Calculated properties

| crystal | symmetry | case | functional | result | observed |
|---|---|---|---|---|---|
| YAlO3 | Pnma | - | r2SCAN meta-GGA | lowest Γ-point phonon frequency excluding acoustic modes (imaginary reported as negative) 130.2 1/cm; relative permittivity ε_r (electronic contribution, averaged over directions) 3.845; mean long-wavelength refractive index 1.961 | electronic permittivity 3.7 (orthorhombic distorted perovskite (Pbnm), single crystal, along c, 300 K, spectroscopic ellipsometry), refractive index 1.938 (at 589 nm) |
| rutile GeO2 | P42/mnm | +2.25% (001) biaxial strain | rigid-ion Morse (force field) | strain energy E_s 13.54 meV atom⁻¹; avg. in-plane stress (+ = tension) 9.671 GPa | - |
| ScSbS3 | - | 2D sheet | PBEsol+SOC | effective mass of electrons 0.29 mₑ | - |
| RbGaO2 | Fd-3m | - | DFT-LDA | effective mass of electrons 0.30 mₑ | - |